formula; space group; case; functional; remark; result; measured
CdK4P2; R-3m, No. 166; +1.6% [11-20] uniaxial strain; GGA-PBEsol; doubtful; "mean electronic relative permittivity 4.982; long-wavelength refractive index (mean over directions) 2.232"; -
PtCoFe6; P4/mmm, No. 123; -; PET-OMat-S (machine-learned potential); without LO-TO splitting; top optical phonon 278 cm⁻¹; -
ordered Sn0.5Si0.5O2; Cmmm, No. 65; pressurized to 4 GPa; GGA-PBE; -; computed smallest direct gap 2.040 eV; -
cubic LaAlO3; Pm-3m; -4.5% uniaxial strain along [111], other dimensions held; GGA-PBE; -; "energy relative to the unstrained cell 30.28 meV/atom; uniaxial stress, positive in tension -20.61 GPa"; -
ordered ZnSe0.5Te0.5; P3m1, No. 156; biaxially strained by -0.5% in the (11-20) plane; PET-MAD-S 1.6 (machine-learned potential); -; lowest optical phonon at the zone centre (negative if imaginary) 50.28 cm⁻¹; -
NbLi3Te3S; R3m, No. 160; -; HSE; -; computed band gap 2.16 eV; -
NbP; P-6m2; -; GGA-PBE; -; volume 16.0 Å³ per atom; -
Sn2Au3Ag3; Pm, No. 6; -; MACE-MPA-0 (machine-learned potential); without LO-TO splitting; top optical phonon 123 cm⁻¹; -
Hf2MgO5; Cmcm, No. 63; -; GGA-PBEsol; -; mean electron mass 0.48 electron masses; -
CuPb2Tl2O6; I4/mmm, No. 139; -; GGA-PBEsol; -; computed band gap 0.00 eV; -
TiSi2C3; I-4m2, No. 119; (001)-plane biaxial strain: +2%, cell clamped out of plane; GGA-PBE; without LO-TO splitting; top optical phonon 771 cm⁻¹; -
Sb2O3; Fdd2; -; PBEsol+D3; doubtful: it relaxed to a cell whose proportions differ from the given one's by over 8%; hole mass (harmonic mean over directions) 1.521 m_e; -
Cs6O2ICl; P-6m2, No. 187; -; SevenNet-l3i5 (machine-learned potential); -; volume 41.3 Å³ per atom; -
HgPNI2; Amm2; at 4 GPa; rev-vdW-DF2; -; volume 25.7 Å³ per atom; -
NiCoFe; P3m1, No. 156; -1% [0001] uniaxial strain; LDA; -; net moment 1.51 μB per atom; unstrained Fe0.3333Co0.3333Ni0.3333 (alloy, Fm-3m): saturation moment per atom = 1.7 μB (5 K, SQUID magnetometry)
In6As3SbP2; P31m, No. 157; -3% uniaxial deformation along [0001], cell otherwise fixed; GGA-PBEsol; doubtful: the gap is so narrow that the bands may be crossed or inverted; computed band gap 0.06 eV; -